Calculated properties

[PBE+D3(BJ)] zinc-blende InP: cell volume per atom = 25.7 A^3/atom; vs experiment: volume = 25.03 Å³/atom (diffraction)
[GGA-PBEsol] Cu (space group Fm-3m): lattice parameter a = 3.568 Å, ρ = 9.291 g/cm3, average distance from each atom to its closest neighbor = 2.523 Å, mean Cu–neighbor distance (12 nearest neighbors) = 2.523 Å; vs experiment: a = 3.61 Å (fcc, 298 K), density = 8.9 g/cm³ (fcc)
[GGA-PBEsol] trigonal Al1 Ba1 Ge1 H1 (space group P3m1, no. 156): Hill shear modulus = 39.97 GPa, E_Hill = 95.09 GPa, c11 = 129.5 GPa, c12 = 29.88 GPa, c13 = 26.14 GPa
[GGA-PBE] cubic Na (space group Im-3m, no. 229): cell volume per atom = 36.3 A^3/atom; vs experiment: volume = 37.71 Å³/atom (5 K, diffraction)
[PET-OMAD-S (machine-learned potential)] cubic Ga1 Li2 Pd1 (space group F-43m, no. 216) (remark: without LO-TO splitting): ω_max(Γ) = 419 cm^-1
[r²SCAN] fcc Ir: λep = 0.429, electron mean free path λ (300 K) = 8.527 nm; vs experiment: electron–phonon coupling constant = 0.34 (by McMillan's formula, inverted McMillan formula from Tc and the Debye temperature)
[r²SCAN] tetragonal Al2 Cu1 Ru1 (space group P4/mmm, no. 123): c13 = 121.6 GPa, c33 = 263.8 GPa, c44 = 113.6 GPa, ħω_p (directional average) = 5.751 eV, basal-plane Drude plasma energy ħω_p = 6.071 eV, intraband plasma energy for polarisation parallel to the c axis = 5.050 eV
[HSE] NaCl-type SrTe, external pressure of 1 GPa: calculated smallest valence-to-conduction band gap at the same k-point = 3.173 eV; vs experiment: SrTe (Fm-3m) at ambient pressure: smallest direct gap = 3.6 eV (optical spectroscopy)
[LDA] LiCu2Al (space group Fm-3m), on the lattice of LiAg2Al: DOS within ~0.2 eV of EF = 0.306 states/eV per atom, average Fermi velocity = 10.59 10⁵ m/s, Hill shear modulus = 26.79 GPa, E_Hill = 64.05 GPa, c11 = 50.04 GPa, c12 = 27.57 GPa
[GGA-PBE] α-Ca: compression modulus = 23 GPa; vs experiment: bulk modulus = 18.3 GPa (fcc)
[GGA-PBEsol] monoclinic Mo3 W1 (space group P2/m, no. 10): DOS within ~0.2 eV of EF = 0.578 states/eV per atom, average Fermi velocity = 7.251 10⁵ m/s, Hill shear modulus = 135.1 GPa, E_Hill = 351.0 GPa, ħω_p (directional average) = 8.325 eV, direction-averaged ρλ = 6.453 10⁻¹⁶ Ω m²
[optB88-vdW] hexagonal close-packed Re, external pressure of 2.5 GPa (remark: doubtful): average Fermi velocity = 5.106 10⁵ m/s
[PET-OMat-S (machine-learned potential)] cubic SrF2 (space group Fm-3m, no. 225): frequency of the lowest Γ-point optical mode (negative values denote imaginary frequencies) = 199.3 cm^-1, directionally averaged lattice thermal conductivity κL at 300 K = 6.285 W m⁻¹ K⁻¹, mean κ_lat of the monoisotopic crystal at T = 300 K = 6.293 W m⁻¹ K⁻¹; vs experiment: thermal conductivity = 10.5 W/(m K) (260 K)
[GGA-PBEsol] rorisite (CaFCl) (space group P4/nmm), +1.5% biaxial strain in the (001) plane: frequency of the lowest Γ-point optical mode (negative values denote imaginary frequencies) = 129.1 cm^-1, directionally averaged lattice thermal conductivity κL at 300 K = 2.815 W m⁻¹ K⁻¹, κ_lat ⊥ c at 300 K = 3.274 W m⁻¹ K⁻¹, c-axis κ_lat at 300 K = 1.899 W m⁻¹ K⁻¹, mean κ_lat of the monoisotopic crystal at T = 300 K = 2.839 W m⁻¹ K⁻¹
[GGA-PBEsol] trigonal Al1 B1 P1 Sb1 (space group P3m1, no. 156), external pressure of 6 GPa: cell volume per atom = 18.2 A^3/atom
[GGA-PBE] trigonal In1 N2 Sc1 (space group P3m1, no. 156), -3% biaxial strain parallel to (0001), zero out-of-plane strain: strain energy Es = 30.17 meV atom⁻¹, average in-plane stress (tensile positive) = -10.99 GPa
[HSE06@PBE] hexagonal La2O2S (space group P-3m1, no. 164): calculated Eg = 4.43 eV
[LDA (VWN)+SOC] TiNi2Sn (space group Fm-3m), at 8 GPa: DOS within ~0.2 eV of EF = 0.622 states/eV per atom, average Fermi velocity = 3.183 10⁵ m/s
[GGA-PBEsol] cubic Br3 Cl1 Rb4 (space group Pm-3m, no. 221): refractive index difference ne − no = 0.000
[PBE+D3(BJ)] hexagonal Na3Sb (space group P63/mmc), +2% biaxial strain in the (0001) plane, other dimensions held: mh* (harmonic average over directions) = 0.179 m0
[LDA] zinc-blende CdTe (space group F-43m), -1% biaxial strain in the (001) plane (remark: without LO-TO splitting): ω_max(Γ) = 152 cm^-1; vs experiment: unstrained CdTe (F-43m): highest zone-centre phonon = 141 cm⁻¹ (Raman scattering)
[GGA-PBEsol] hcp Ag (space group P63/mmc), started as hcp: polycrystalline longitudinal elastic wave velocity vl = 3.909 km s⁻¹, transverse sound velocity vt of the polycrystalline aggregate = 1.817 km s⁻¹, elastic Debye temperature θD = 238.4 K; vs experiment: Ag (856-layer polytype, Fm-3m): Debye temperature = 215 K (calorimetric, from temperature where cv = 2.856R); Ag (Fm-3m): longitudinal speed of sound = 3.7 km/s, transverse speed of sound = 1.59 km/s (293 K, isotropic solid)
[GW (G₀W₀@PBE)] rutile SnO2 (space group P4_2/mnm, no. 136), (001) in-plane biaxial strain of -2%: calculated Eg = 2.57 eV; vs experiment: unstrained SnO2 (tetragonal, P42/mnm): band gap = 3.6 eV
[GFN1-xTB (tight binding)] trigonal As1 Ga1 In1 P3 (space group P3m1, no. 156): cell volume per atom = 22.7 A^3/atom